DFT results

- Zn5CdSe4Te2 (P31m, No. 157): PET-MAD-S 1.6+D3(BJ) (machine-learned potential) atomic volume 25 Å³/atom
- RuSr2S4 (I4/mmm, No. 139), under 1 GPa: r2SCAN atomic volume 22 Å³/atom
- Y3Mg2 (P4/mmm, No. 123), under 4.5 GPa: PET-MAD-S 1.6 (machine-learned potential) atomic volume 26 Å³/atom
- Pd2S3 (R-3, No. 148): r2SCAN atomic volume 19 Å³/atom
- BeSe2 (Pnnm, No. 58), under 6 GPa: PET-MAD-S 1.6 (machine-learned potential) atomic volume 17 Å³/atom
- GaV4S8 (F-43m, No. 216), -1.5% (001) biaxial strain: PBEsol atomic volume 16 Å³/atom [observed: unstrained GaV4S8 (F-43m): volume = 17.34 Å³/atom (diffraction)]
- Ni2TaB4 (Immm, No. 71), under 3 GPa: r2SCAN atomic volume 8 Å³/atom
- La3Cu3Bi4 (I-43d), +2% uniaxial strain along [110]: PET-OMAD-S (machine-learned potential) atomic volume 25 Å³/atom
- ordered Hf0.5Zr0.5O2 (I4_1/a, No. 88), +1% (001) biaxial strain: PBEsol atomic volume 11 Å³/atom
- CoMoWTi (Imm2, No. 44), -0.5% [010] uniaxial strain: HSE06 (remark: doubtful) atomic volume 15 Å³/atom
- Re7V2 (P-3m1, No. 164): BLYP atomic volume 15 Å³/atom
- FrCsPtH2 (P4/mmm): SCAN+rVV10 atomic volume 26 Å³/atom
- MnRaTeO6 (P312, No. 149): PBEsol atomic volume 15 Å³/atom
- Cu7Ni5 (P3m1, No. 156), -2.4% (0001) biaxial strain: PBEsol atomic volume 11 Å³/atom
- HgCu5 (Amm2): LDA (remark: doubtful: it relaxed to a cell whose proportions differ from the given one's by over 8%) atomic volume 12 Å³/atom
- Ga6Ni2Co3Rh (I4/mmm, No. 139), -1.5% (110) biaxial strain: SevenNet-0 (machine-learned potential) atomic volume 12 Å³/atom